| crystal | symmetry | case | theory | remark | calculated energy gap [eV] | measured |
|---|---|---|---|---|---|---|
| orthorhombic ordered CdSe0.25Te0.75 | Pmm2, #25 | (100) plane strained biaxially by -4.5%, remaining dimensions unchanged | GGA-PBEsol | - | 0.61 | - |
| cubic potassium hexabromoselenate(IV) (K2SeBr6) | Fm-3m, #225 | - | HSE06@PBE | - | 2.43 | - |
| monoclinic K4AgAuSbAs | Cm, #8 | +0.75% isotropic strain within the (001) plane | B3PW91 | - | 2.01 | - |
| Pt4GeSi3 | Pm | +1.6% uniaxial strain along [010] | rSCAN | - | 0.00 | - |
| orthorhombic lithium cobalt chloride Li2CoCl4 | Cmmm, #65 | - | PBE0 | - | 4.14 | - |
| orthorhombic ordered Hf0.5Zr0.5As2 | Pmn2_1, #31 | +3% isotropic strain within the (100) plane | LDA | - | 0.00 | - |
| orthorhombic lanthanum diantimonide (LaSb2) | Cmce, #64 | -1.2% isotropic strain within the (001) plane | GGA-PBEsol | - | 0.00 | unstrained LaSb2 (Cmce): band gap 0 eV (a metal, no gap) |
| In2NAs | Pmn21 | - | PBE0 | doubtful: the step to a band edge, which was taken from another method's bands, may not hold here | 0.00 | - |
| trigonal iron nickel oxide FeNi2O3 | P-3m1, #164 | +1.6% isotropic strain within the (10-10) plane | vdW-DF-C09 | not the ground state | 0.00 | - |
| Ge13Si | R3m | +3% biaxial strain in the (10-10) plane | rev-vdW-DF2 | - | 0.00 | - |
| orthorhombic ordered Hf0.25Zr0.25Ti0.5O2 | C222, #21 | - | HSE | - | 3.78 | - |
| tetragonal yttrium orthoniobate (YNbO4) | P-4m2, #115 | under 6 GPa | HSE06@PBE | - | 3.78 | YNbO4 (C2/c): optical gap 4.4 eV (at an unstated temperature, from Tauc plots of transmittance, on a single crystal) |